We ran PBE on α-Ti (at 8 GPa) and found that its volume per atom is 16.3 Å3/atom. Experimentally, Ti (P63/mmc) at ambient pressure has a volume of 17.66 Å³/atom (diffraction). We ran PBE0@PBE on K₄HBr₃ in No. 123 and found that its calculated smallest direct gap is 5.470 eV. When In3P2Sb in P3m1 is calculated with LDA, the ΔEf is -0.11 eV/atom. We ran HSE06@PBE on ordered In₀.₂₅Ga₀.₂₅Al₀.₅Sb in No. 8 (+1% uniaxial strain along [001]) and found that its calculated smallest direct gap is 1.028 eV. We ran optB88-vdW on fcc Al (started as fcc) and found that its incompressibility is 68 GPa. In experiments on Al (Fm-3m), the bulk modulus is 76 GPa (polycrystal, average value). We ran PBE on Co₃NiHf₄ in No. 229 and found that its calculated density is 12.37 g/cm^3, its average nearest-neighbor distance is 2.746 angstrom, its cell length a is 6.341 angstrom and its mean distance d_avg of the 8 nearest atoms from the Hf site is 2.746 angstrom. When AsAlO3 in R3m (at 4.5 GPa) is calculated with PBE, the hole effective mass (harmonic mean over directions) is 1.413 m0. We ran PBE0@PBE on SnGeO4 in Cmmm (+2% biaxial strain in the (001) plane, other dimensions held) and found that its calculated smallest direct gap is 3.063 eV.